Simulation summary

Compound & Space group & System & Theory & Remark & Result & experiment \\
\hline
InNbO3 & - & neutral In vacancy in a sheet, 30-atom cell & HSE06 & - & E_vac − E_VBM 6.08 eV & - \\
Nb3WMo4 & P4/mmm & Bi substituting for W, 1 in 4 & TM & - & density of states within about 0.4 eV of the Fermi energy 0.695 states/eV per atom & - \\
tetragonal Mg3Sc4Ru(110) surface & P4/mmm & 6.8-Å-thick slab & r2SCAN & - & density of states within about 0.2 eV of the Fermi energy 1.081 states/eV per atom & - \\
Pb4SnSe4Te & Cm & - & LAK & - & computed band gap E_g 0.74 eV & Pb4SnSe4Te (alloy, Fm-3m): band gap = 0.14 eV (300 K, handbook value) \\
monoclinic LaScNiS3 & P21/m & - & LAK & - & computed energy of the lowest unoccupied state relative to the highest occupied state 0.000 eV & - \\
tetragonal AgIn2Sn2 & I4mm & neutral indium-on-silver antisite, relative to the pure elements, supercell of 25 atoms & PBEsol & - & formation energy 0.23 eV & - \\
orthorhombic MgZn2O3 & Pmn21 & - & r2SCAN & - & lattice constant a 3.225 Å; lattice constant b 9.646 Å; c-axis lattice parameter 4.554 Å & - \\
B2 RuAl & Pm-3m & - & PBEsol & - & density of states within about 0.4 eV of the Fermi energy 0.762 states/eV per atom & - \\
monoclinic Co4Ni3Ag & P2/m & neutral cobalt vacancy (next to 4 Ag, 6 Co and 2 Ni), relative to the pure elements, supercell of 32 atoms & r2SCAN & - & formation energy 0.57 eV & - \\
orthorhombic La2YLuO4Te2 & Amm2 & - & SevenNet-l3i5 (machine-learned potential) & - & G_H 16.46 GPa; modulus of elasticity (Hill average) 45.44 GPa; maximum zone-centre phonon frequency ω_max of the modelled cell 542.0 cm^-1; ΔE_mix vs. I4mm LaYO2Te and I4mm LaLuO2Te -0.240 meV atom⁻¹; ν_H 0.380; speed of sound (longitudinal, polycrystalline) 3.520 km/s & - \\
trigonal Bi2InSb3Te9 & P3m1 & neutral native antimony interstitial, relative to the pure elements, supercell of 45 atoms & HSE06+D3(BJ) & doubtful: it includes the strain energy of another functional's geometry & formation energy 1.08 eV & - \\
La5Ag4 & C2/m & (010) surface, 4.0 Å film & vdW-DF-cx & - & density of states within about 0.2 eV of the Fermi energy 1.466 states/eV per atom & - \\